Hf5 Zn3 (P4/mmm), (001) plane strained biaxially by -1% by PBEsol -> theoretical bandgap 0.00 eV
2H-NbSe2, under uniaxial strain of +2% in the [11-20] direction, other dimensions fixed by HSE06+D3(BJ) -> theoretical bandgap 0.00 eV [measured: unstrained NbSe2 (P63/mmc): band gap = 0 eV (a metal, no gap)]
C1 F1 Sr1 (C2/m) by GLLB-SC -> theoretical bandgap 6.48 eV
CClN (Pmmn) by HSE06+D3(BJ) -> theoretical bandgap 7.11 eV
Fe2 Te3 Tl1 (Cmcm), ferromagnetic alignment by HSEsol -> theoretical bandgap 0.00 eV
NaCl-type SnSe, (111) plane strained biaxially by +2.25% by PBEsol -> theoretical bandgap 0.00 eV [measured: unstrained SnSe (orthorhombic Pnma layered): band gap = 0.94 eV (powder, 300 K, diffuse reflectance)]
Ba1 O3 Tl1 (Pm-3m) by LDA -> theoretical bandgap 0.00 eV
In3 Ru1 (P4_2/mnm), -0.5% strain applied along the [100] axis by HSE06 -> theoretical bandgap 0.57 eV
orthorhombic BaSi2 (Pnma), +1.5% biaxial strain in the (010) plane by B1WC -> theoretical bandgap 1.60 eV [measured: unstrained BaSi2 (orthorhombic BaSi2 type, Pnma): band gap = 1.3 eV (300 K, indirect)]
Nb2Ti3V4 (P-3m1), +2% biaxial strain in the (0001) plane by HISS -> theoretical bandgap 0.00 eV
C10H10AuN2S8 (P-1) by LDA -> theoretical bandgap 0.27 eV
Fe2Se3 (R-3), spins alternating (10-10) planes by r2SCAN -> theoretical bandgap 0.00 eV
Ta3TiC2Ge2 (P3m1) by HSEsol -> theoretical bandgap 0.00 eV
Mo7 Ta1 (P4/mmm) by TPSS -> theoretical bandgap 0.00 eV
Co2 Mo1 Ni7 W2 (C2/m), (010) plane strained biaxially by -3% by HSE12s -> theoretical bandgap 0.00 eV
TiSe (P63/mmc), on the lattice of TiPo by HSE06 -> theoretical bandgap 0.00 eV
Al7 As1 P2 Sb4 (R3m) by r2SCAN -> theoretical bandgap 0.75 eV
C7H7NO2S4 (P21/c), at 2 GPa by DD-RSH-CAM -> theoretical bandgap 3.07 eV
Bi1 Ca1 P1 Sr2 (P4/mmm), under 6 GPa by PBEsol -> theoretical bandgap 0.00 eV
NaNbO3 (P4mm) by HSE06 -> theoretical bandgap 3.14 eV [measured: NaNbO3 (Pbcm): band gap = 3.48 eV]
Fe2 O9 Sr3 Zr1 (P4/mmm) by HSE06 -> theoretical bandgap 0.00 eV
Pd2Te (P63/mmc) by N12-SX -> theoretical bandgap 0.00 eV
Co5 Ru4 (I4/mmm), with the lattice vectors of Co5Pt4 by PBEsol -> theoretical bandgap 0.00 eV
Cl5 La3 O4 Ti1 (Pnma), (100) plane strained biaxially by -2% by PBEsol -> theoretical bandgap 3.52 eV